First-principles data

Formula  Symmetry  Functional  Volume per atom [Å^3/atom]  expt.
HgZnSe2  Pna21  Stillinger-Weber (force field)  25.3  -
tetragonal LaZn3Si  I4mm  MACE-MPA-0 (machine-learned potential)  19.2  -
CsCl-type CaHg  Pm-3m  CHGNet 0.3.0 (machine-learned potential)  27.9  -
monoclinic AuCuSeS3  P2_1/m  HSE06  21.0  -
monoclinic HfO2  -  HSE06  11.6  volume = 11.53 Å³/atom (diffraction)
tetragonal Pb5MgTe3Se3  P4/mmm  HSE06  31.0  -
KSnF3  R-3  SevenNet-0 (machine-learned potential)  19.3  KSnF3 (P-1): volume = 19.00 Å³/atom (293 K, diffraction)
monoclinic CoSBr  C2/m  rev-vdW-DF2  19.1  -
tetragonal K3InBr4  I4/mmm  LDA  32.0  -
tetragonal La3GeN  P4/mbm  r²SCAN  25.4  -
hexagonal Sr5Ca  P-62m  BEEF-vdW  53.9  -
trigonal WTiSi2C4  P3m1  PBEsol  11.6  -
cubic Pd12AlCd3  Im-3m  mBEEF  15.4  -
monoclinic Hf2Bi3Sb3  Cm  r²SCAN  26.5  -
triclinic FeGe3  P-1  PBEsol  15.3  -
tetragonal Mg4ScRh5  P4/mmm  PBEsol  14.9  -
orthorhombic FeNi6  Immm  SevenNet-0 (machine-learned potential)  10.9  -
triclinic ZnLuGaSeTe3  P1  SevenNet-l3i5 (machine-learned potential)  33.1  -
tetragonal Ag3Cu  P4/nmm  PBEsol  15.3  -
tetragonal MgCd2ZnS4  P-42m  HSE06  23.3  -
monoclinic Cu2Zn3HgB2Se8  C2  PBEsol  19.9  -
orthorhombic In3GaAs2Sb2  Fmm2  PET-MAD-S 1.6 (machine-learned potential)  30.0  -
In2BiSe  C2/m  r²SCAN  28.0  -
rhombohedral Al4Zr3O12  R-3  SevenNet-l3i5 (machine-learned potential)  10.8  -
monoclinic ordered SrAl0.75In0.25  Pm  WC  35.8  -
Hf6Al2N  Fm-3m  PET-OMat-S (machine-learned potential)  18.6  -
monoclinic MoCrAs2P2  Cm  r²SCAN  14.8  -
tetragonal BaAu3Si  I4mm  PET-OMat-S (machine-learned potential)  23.1  -
tetragonal Ni4PdAlGa2  P4/mmm  PET-OMat-S (machine-learned potential)  12.4  -
hexagonal Ca3NiIn3Ge2  P-62m  PBEsol  21.8  -
tetragonal HfZrCN  I-4m2  PET-OMat-S (machine-learned potential)  12.3  -
tetragonal Co2Al  I4/mcm  r²SCAN  12.1  -